With GGA-PBE, we obtain for InS (space group #58) (initial symmetry Pnnm) a calculated smallest direct gap of 1.776 eV. Experimentally, it has a smallest direct gap of 2.58 eV (orthorhombic, single crystal, 10 K, optical absorption).

With MACE-MPA-0 (machine-learned potential), we obtain for Sn2HfGeP4 (space group #8) a lowest optical phonon at the zone centre (negative if imaginary) of -40.93 cm⁻¹.

With GGA-PBEsol, we obtain for Sc2InGaO6 (space group #8) a volume of 12.6 Å³/atom.

With MACE-MPA-0 (machine-learned potential), we obtain for In5GaN6 (space group #25) (+4.5% equibiaxial strain in (001)) a volume of 15.7 Å³/atom.

With optB88-vdW, we obtain for FePd4 (space group #166) (using the FeCu4 cell parameters) a magnetic moment of 0.68 μB/atom.

Calculations on Nb3TaO8 (space group #65) with SevenNet-0 (machine-learned potential) yield a shear modulus (Hill average) of 64.90 GPa, a Young's modulus (Hill average) of 177.1 GPa, a Poisson's ratio (Hill average) of 0.364, a longitudinal speed of sound in a polycrystal of 6.762 km/s, a transverse speed of sound in a polycrystal of 3.123 km/s and an elastic Debye temperature of 454.7 K.

Calculations on Sc7InN8 (space group #10) (under 3 GPa pressure) with GGA-PBE (remark: doubtful) yield an electron effective mass of 0.26 m_e.

Calculations on PbGeSSe (space group #26) with GGA-PBEsol yield a formation energy of -0.40 eV/atom.